Calculated properties

monoclinic Sn₃TeSSe₄ (space group Cm, #8) by GGA-PBEsol (remark: doubtful) => hole mass (harmonic mean over directions) 0.484 m_e
rhombohedral GeBiGaTe₄ (space group R3m, #160), +2% biaxial strain in the (0001) plane, other dimensions held by LDA => theoretical band gap 0.00 eV
LaCuOSe (space group P4/nmm) by LDA (VWN) => hole mass (harmonic mean over directions) 0.529 m_e [experiment: LaCuOSe (P4/nmm): hole mass = 1.6 m_e (1.7e+21 carriers per cm³, 298 K, Mg-doped, degenerate p-type, epitaxial film, free-carrier absorption)]
CdHgZnTe3 (space group P3m1), -3.6% biaxial strain in the (0001) plane, other dimensions held by GGA-PBEsol => theoretical band gap 0.20 eV
trigonal copper iron selenide (space group P3m1, #156), +1.5% biaxial strain in the (0001) plane, other dimensions held by GGA-PBEsol => net magnetic moment 0.96 μB per atom
trigonal PtVSSe₃ (space group P3m1, #156) by GGA-PBEsol => net magnetic moment 0.21 μB per atom
MgZnSSe (space group R3m), on the lattice of MgCdSSe by GGA-PBEsol => mean distance to the nearest neighbour 2.605 Å, mean distance from the Zn site to its 6 nearest neighbours 2.681 Å
2H-tin(IV) sulfide (space group P3̄m1, #164), -2.4% biaxial strain in the (0001) plane, other dimensions held by r2SCAN+D3(BJ) => energy relative to the unstrained cell 15.02 meV/atom, mean in-plane stress, positive in tension -4.600 GPa
trigonal ordered In₀.₇₅Ga₀.₂₅Se₀.₅S₀.₅ (space group P3m1, #156), -3.6% biaxial strain in the (0001) plane by LDA => mean electron effective mass 0.13 electron masses
rhombohedral Mn₃CrO₆ (space group R3, #146) by revPBE (remark: doubtful: it includes the strain energy of another functional's geometry) => formation energy -1.60 eV per atom
rhombohedral NiGdCa₃O₆ (space group R3̄c, #167) by PBE+U => net magnetic moment 0.73 μB per atom
rhombohedral Ir₃RuO₈ (space group R3̄, #148), -2.4% biaxial strain in the (0001) plane by GGA-PBE => volume 9.6 Å³ per atom
CrSi2 (space group P6422), -2.25% biaxial strain in the (0001) plane, other dimensions held by GGA-PBEsol => lowest optical phonon at the zone centre (negative if imaginary) 211.7 cm⁻¹
trigonal V₅ZrCN₅ (space group P3m1, #156) by r²SCAN => density of states within about 0.4 eV of the Fermi level 0.412 states/eV per atom
tetragonal Ni₃Co₃FeMn (space group P4mm, #99) by r²SCAN => density of states within about 0.2 eV of the Fermi level 0.637 states/eV per atom, spin polarisation near the Fermi level -51.38 %, largest spin moment on one atom 3.682 μB
BaPbF4 (space group R-3m) by GGA-PBEsol => theoretical band gap 4.64 eV
Sc2AlBiO6 (space group R3), R3 order with 88% unlike pairs by GGA-PBEsol => volume 11.7 Å³ per atom
monoclinic W₃NbSe₆Te₂ (space group Pm, #6), +1.6% uniaxial strain along [010] by optB88-vdW (remark: doubtful) => density of states within about 0.4 eV of the Fermi level 0.273 states/eV per atom
orthorhombic NbTa₂N₃ (space group Ima2, #46) by LDA => density of states within about 0.4 eV of the Fermi level 0.115 states/eV per atom
rhombohedral Al₁₀WNb (space group R3̄, #148) by PET-OMat-S (machine-learned potential) => volume 15.9 Å³ per atom
LuDyFe4 (space group F-43m), +1.2% biaxial strain in the (001) plane by GGA-PBEsol => density of states within about 0.2 eV of the Fermi level 2.052 states/eV per atom, spin polarisation near the Fermi level 56.43 %, largest spin moment on one atom 5.014 μB, energy relative to the unstrained cell 2.168 meV/atom, mean in-plane stress, positive in tension 1.995 GPa
Tm3Ni6Al2 (space group Im-3m) by GGA-PBE => volume 15.7 Å³ per atom
monoclinic Ga₆S₇ (space group P2₁/m, #11) by GGA-PBEsol => formation energy -0.56 eV per atom
LiBiO3 (space group R-3c) by HSE06@PBE => theoretical band gap 1.68 eV [experiment: LiBiO3 (Pccn): optical gap = 1.63 eV (diffuse reflectance)]
monoclinic tantalum(IV) sulfide (space group C2/m, #12) by optB88-vdW => volume 19.7 Å³ per atom [experiment: TaS2 (Fmm2): volume = 35.06 Å³/atom (diffraction)]
K3SbTe4 (space group R3c), -2.4% uniaxial strain along [11-20] by MACE-MPA-0 (machine-learned potential) => volume 41.6 Å³ per atom
ordered MoS₀.₅Se₁.₅, two-dimensional (2D) nanosheet, +4% uniaxial strain along a shortest lattice vector by GGA-PBE (remark: without LO-TO splitting) => highest zone-center phonon frequency 394 cm⁻¹
tetragonal TiLaRbO₄ (space group I4mm, #107) by GGA-PBEsol => density 4.920 g/cm³, mean distance to the nearest neighbour 2.175 Å, lattice constant a 3.680 Å, lattice constant c 16.76 Å, mean distance from the Rb site to its 9 nearest neighbours 3.183 Å
cubic dititanium carbide, -0.5% biaxial strain in the (001) plane by GGA-PBEsol => density 4.601 g/cm³, mean distance to the nearest neighbour 2.084 Å, shortest distance from Ti to its first shell of neighbours 2.084 Å, longest distance from Ti to its first shell of neighbours 2.091 Å, strain normal to the (001) plane 0.542 %
cubic Cu₃Pt (space group Pm3̄m, #221) by GGA-PBE => density of states within about 0.2 eV of the Fermi level 0.442 states/eV per atom, shear modulus (Hill average) 55.58 GPa, Young's modulus (Hill average) 150.2 GPa, elastic constant C11 209.0 GPa, elastic constant C12 148.0 GPa, elastic constant C44 83.07 GPa
MgBeSe2 (space group P63mc) by GLLB-SC => hole mass (harmonic mean over directions) 0.624 m_e
ZnGeO2 (space group P4mm), on the lattice of SnGeO2 by GGA-PBE (remark: doubtful) => hole mass (harmonic mean over directions) 1.050 m_e